IrO2 (space group P42/mnm), -2.4% biaxial strain in the (001) plane
functional: DFT (PBEsol)
intrinsic resistivity at 300 K: 7 μΩ cm
expt.: unstrained IrO2 (P42/mnm): resistivity 50 μΩ cm (300 K)

BeTe (space group F-43m), +2.25% biaxial strain in the (001) plane
functional: DFT (PBEsol)
density ρ: 5.004 g/cm³
⟨d_NN⟩: 2.452 Å
shortest Te–neighbor distance in the first coordination shell: 2.452 Å
longest Te–neighbour distance in the first coordination sphere: 2.452 Å
strain component in the direction normal to (001): -1.867 %
expt.: unstrained BeTe (zincblende, F-43m): density 5.09 g/cm³ (calculated density)

cubic zinc telluride (space group F-43m)
functional: DFT (PBEsol)
Poisson's ratio (Voigt–Reuss–Hill average): 0.299
polycrystalline longitudinal elastic wave velocity v_l: 3.830 km s⁻¹
shear sound speed (polycrystalline): 2.050 km s⁻¹
Debye temperature from elastic constants: 224.8 K
expt.: Poisson's ratio 0.3 (isotropic average of measured elastic constants), longitudinal speed of sound 3.8 km/s (298 K), Debye temperature 223 K (zincblende, from elastic constants, low-temperature limit)

tetragonal NbTi3N4 (space group P4/mmm)
functional: GFN1-xTB (tight binding)
compression modulus: 249 GPa